DFT results

Within HSE06+D3, monoclinic C4H4Cl2HgN2O (P2_1/c) (under 4.5 GPa pressure) is found to have a lattice constant a of 9.786 Å, a lattice constant b of 4.017 Å, a lattice constant c of 16.10 Å, a density of 3.858 g/cm³, a mean distance to the nearest neighbour of 1.383 Å and a shortest distance from C to its first shell of neighbours of 1.074 Å.
Within r²SCAN, orthorhombic TiNb2Ge (Cmcm) is found to have a lattice constant a of 6.032 Å, a lattice constant b of 9.426 Å, a lattice constant c of 4.695 Å, a density of 7.622 g/cm³ and a mean distance to the nearest neighbour of 2.732 Å.
orthorhombic CuO2F (C222_1) (-2% equibiaxial strain in (001)) was studied in r2SCAN+D3(BJ), where its lattice constant a equals 5.579 Å, its lattice constant b equals 6.158 Å, its lattice constant c equals 4.670 Å, its density equals 4.743 g/cm³, its mean distance to the nearest neighbour equals 1.596 Å and its shortest distance from F to its first shell of neighbours equals 1.895 Å.
Within r²SCAN, tetragonal Rh3Ni3Cu2Al8 (P4/mmm) is found to have a lattice constant a of 4.154 Å, a lattice constant c of 11.71 Å, a density of 6.806 g/cm³ and a mean distance to the nearest neighbour of 2.529 Å.
orthorhombic CuCo2Sn2 (Pmma) was studied in GGA-PBEsol, where its lattice constant a equals 5.168 Å, its lattice constant b equals 4.066 Å, its lattice constant c equals 7.077 Å, its density equals 9.353 g/cm³ and its mean distance to the nearest neighbour equals 2.529 Å.
Within GGA-PBEsol, monoclinic Ti3Se4 (C2/m) (under 2 GPa pressure) is found to have a lattice constant a of 13.26 Å, a lattice constant b of 3.443 Å, a lattice constant c of 6.343 Å, a density of 5.954 g/cm³, a mean distance to the nearest neighbour of 2.528 Å and a shortest distance from Ti to its first shell of neighbours of 2.510 Å.
monoclinic C2HgN2Se2 (C2/m) was studied in HSE06+D3, where its lattice constant a equals 11.28 Å, its lattice constant b equals 4.186 Å, its lattice constant c equals 6.890 Å, its density equals 4.216 g/cm³, its mean distance to the nearest neighbour equals 1.540 Å and its β of the conventional cell equals 96.44 °.
Ag3AsO4 (C2/c) was studied in r²SCAN, where its lattice constant a equals 10.13 Å, its lattice constant b equals 4.988 Å, its lattice constant c equals 10.31 Å, its density equals 6.527 g/cm³, its mean distance to the nearest neighbour equals 1.905 Å and its β of the conventional cell equals 115.4 °. When Ag3AsO4 (P-43n) is measured, the density is 6.657 g/cm³ (298 K).
Within r²SCAN, rhombohedral Zr4SiN5 (R-3m) (under 6 GPa pressure) is found to have a lattice constant a of 3.080 Å, a lattice constant c of 40.15 Å, a density of 6.995 g/cm³, a mean distance to the nearest neighbour of 2.165 Å, a shortest distance from N to its first shell of neighbours of 2.026 Å and a longest distance from N to its first shell of neighbours of 2.253 Å.
Within r²SCAN, rhombohedral Cd5Zn2Se2Te5 (R3m) is found to have a lattice constant a of 4.457 Å, a lattice constant c of 76.92 Å, a density of 5.606 g/cm³ and a mean distance to the nearest neighbour of 2.702 Å.
Li2HgGeS2Se2 (Fmm2) (+2% biaxial strain in the (001) plane) was studied in HSE06, where its lattice constant a equals 8.113 Å, its lattice constant b equals 8.287 Å, its lattice constant c equals 11.07 Å, its density equals 4.544 g/cm³, its mean distance to the nearest neighbour equals 2.369 Å and its shortest distance from S to its first shell of neighbours equals 2.234 Å.
Within GGA-PBEsol, rhombohedral RbSmO2 (R-3m) (under uniaxial strain of +0.75% in the [0001] direction) is found to have a lattice constant a of 3.553 Å, a lattice constant c of 19.42 Å, a density of 6.285 g/cm³, a mean distance to the nearest neighbour of 2.495 Å, a shortest distance from Sm to its first shell of neighbours of 2.352 Å and a longest distance from Sm to its first shell of neighbours of 2.352 Å. Experimentally, unstrained RbSmO2 (R-3m) has a = 3.595, c = 19.55 Å (diffraction).
Within GGA-PBEsol, hexagonal lithium antimonide (+3.6% equibiaxial strain in (0001)) is found to have a lattice constant a of 4.810 Å, a lattice constant c of 8.250 Å, a density of 2.865 g/cm³, a mean distance to the nearest neighbour of 2.737 Å, a shortest distance from Sb to its first shell of neighbours of 2.776 Å and a longest distance from Sb to its first shell of neighbours of 3.087 Å. In experiments on unstrained Li3Sb (α, D0_18, P63/mmc), a = 4.701, c = 8.309 Å. In experiments on unstrained Li3Sb (α, P63/mmc), the density is 2.98 g/cm³ (from unit cell).
TaNb2 (Cmmm) was studied in r²SCAN, where its lattice constant a equals 4.673 Å, its lattice constant b equals 14.01 Å, its lattice constant c equals 3.306 Å, its density equals 11.25 g/cm³ and its mean distance to the nearest neighbour equals 2.848 Å.
Within r2SCAN+D3(BJ), HfSn4Se10 (P-3m1) (+0.75% biaxial strain in the (0001) plane) is found to have a lattice constant a of 3.837 Å, a lattice constant c of 30.96 Å, a density of 6.070 g/cm³, a mean distance to the nearest neighbour of 2.709 Å, a shortest distance from Sn to its first shell of neighbours of 2.715 Å and a longest distance from Sn to its first shell of neighbours of 2.716 Å.
tetragonal In2SbAs (P-4m2) (under uniaxial strain of -1% in the [110] direction) was studied in r²SCAN, where its lattice constant a equals 4.481 Å, its lattice constant c equals 12.65 Å, its density equals 5.573 g/cm³, its mean distance to the nearest neighbour equals 2.727 Å, its shortest distance from Sb to its first shell of neighbours equals 2.807 Å and its longest distance from Sb to its first shell of neighbours equals 2.810 Å.
Within GGA-PBEsol, orthorhombic Fe11Si (Cmmm) (magnetic ordering: ferromagnetic) is found to have a lattice constant a of 3.929 Å, a lattice constant b of 11.81 Å, a lattice constant c of 5.575 Å, a density of 8.248 g/cm³ and a mean distance to the nearest neighbour of 2.400 Å.
C10H6Br2N2O4 (P-1) was studied in HSE06+D3, where its lattice constant a equals 5.158 Å, its lattice constant b equals 5.867 Å, its lattice constant c equals 10.52 Å, its density equals 2.054 g/cm³, its mean distance to the nearest neighbour equals 1.223 Å and its shortest distance from O to its first shell of neighbours equals 1.018 Å.
Within r2SCAN+rVV10, WTiMo2Te8 (Imm2) is found to have a lattice constant a of 3.580 Å, a lattice constant b of 28.07 Å, a lattice constant c of 6.242 Å, a density of 7.648 g/cm³, a mean distance to the nearest neighbour of 2.732 Å and a shortest distance from Mo to its first shell of neighbours of 2.729 Å.
Within HSE06, monoclinic Sc3Ag3Te2Se4 (C2/m) is found to have a lattice constant a of 6.914 Å, a lattice constant b of 11.99 Å, a lattice constant c of 6.795 Å, a density of 6.070 g/cm³, a mean distance to the nearest neighbour of 2.756 Å and a β of the conventional cell of 90.08 °.
orthorhombic La6GePb2 (Amm2) was studied in r²SCAN, where its lattice constant a equals 4.518 Å, its lattice constant b equals 14.84 Å, its lattice constant c equals 8.806 Å, its density equals 7.430 g/cm³ and its mean distance to the nearest neighbour equals 3.176 Å.
Within r²SCAN, Ca2Al3Ga5 (Amm2) (+1% biaxial strain in the (010) plane) is found to have a lattice constant a of 6.234 Å, a lattice constant b of 6.124 Å, a lattice constant c of 10.84 Å, a density of 4.091 g/cm³, a mean distance to the nearest neighbour of 2.718 Å and a shortest distance from Ga to its first shell of neighbours of 2.503 Å.
Within r²SCAN, MgPb3Sn2S6 (P3m1) (-1% biaxial strain in the (0001) plane) is found to have a lattice constant a of 4.043 Å, a lattice constant c of 20.48 Å, a density of 6.161 g/cm³, a mean distance to the nearest neighbour of 2.861 Å, a shortest distance from S to its first shell of neighbours of 2.702 Å and a longest distance from S to its first shell of neighbours of 2.986 Å.
Within GGA-PBEsol, monoclinic AuSn4InSb4 (P2) is found to have a lattice constant a of 6.585 Å, a lattice constant b of 6.531 Å, a lattice constant c of 6.637 Å, a density of 7.998 g/cm³, a mean distance to the nearest neighbour of 2.920 Å and a β of the conventional cell of 112.1 °.
Ti2Ta2CoAl7 (Imm2) was studied in r²SCAN, where its lattice constant a equals 3.929 Å, its lattice constant b equals 3.931 Å, its lattice constant c equals 23.80 Å, its density equals 6.374 g/cm³ and its mean distance to the nearest neighbour equals 2.714 Å.
Within r²SCAN, rhombohedral Mg2HgZn2Se5 (R3m) is found to have a lattice constant a of 4.145 Å, a lattice constant c of 51.21 Å, a density of 5.065 g/cm³ and a mean distance to the nearest neighbour of 2.519 Å.
Within r²SCAN, Cs2NaTiCl6 (Fm-3m) (at 1.5 GPa) is found to have a lattice constant a of 10.22 Å, a density of 3.421 g/cm³, a mean distance to the nearest neighbour of 2.683 Å, a shortest distance from Ti to its first shell of neighbours of 2.415 Å, a longest distance from Ti to its first shell of neighbours of 2.415 Å and a change in volume of -5.266 %. Measurements on Cs2NaTiCl6 (Fm-3m) at ambient pressure find a = 10.394 Å (X-ray powder diffraction).
L12 PtCo3 was studied in GGA-PBEsol, where its lattice constant a equals 3.605 Å, its density equals 13.18 g/cm³, its mean distance to the nearest neighbour equals 2.549 Å, its shortest distance from Pt to its first shell of neighbours equals 2.549 Å and its longest distance from Pt to its first shell of neighbours equals 2.549 Å. As measured, PtCo3 (Pm-3m) has a = 3.664 Å.
Within r2SCAN+D3(BJ), α-nitrogen (N) (remark: doubtful) is found to have a lattice constant a of 5.558 Å, a density of 1.083 g/cm³ and a mean distance to the nearest neighbour of 1.093 Å. When it is measured, a = 5.67 Å (α, cubic) and the density is 1.026 g/cm³ (solid, solid, low temperature).
Ni4Pt4Cu (I4/mmm) was studied in GGA-PBEsol, where its lattice constant a equals 7.914 Å, its lattice constant c equals 3.668 Å, its density equals 15.59 g/cm³, its mean distance to the nearest neighbour equals 2.562 Å, its shortest distance from Cu to its first shell of neighbours equals 2.619 Å and its longest distance from Cu to its first shell of neighbours equals 2.707 Å.
Within r2SCAN+D3(BJ), trigonal TaPt2S2Se4 (P3m1) (under uniaxial strain of -1% in the [11-20] direction) is found to have a lattice constant a of 3.589 Å, a lattice constant c of 17.19 Å, a density of 8.288 g/cm³, a mean distance to the nearest neighbour of 2.482 Å, a shortest distance from Pt to its first shell of neighbours of 2.402 Å and a longest distance from Pt to its first shell of neighbours of 2.489 Å.
triclinic Ta2Ga2O2BrCl7 (P1) was studied in r2SCAN+rVV10, where its lattice constant a equals 6.500 Å, its lattice constant b equals 7.711 Å, its lattice constant c equals 8.079 Å, its density equals 4.405 g/cm³ and its mean distance to the nearest neighbour equals 2.320 Å.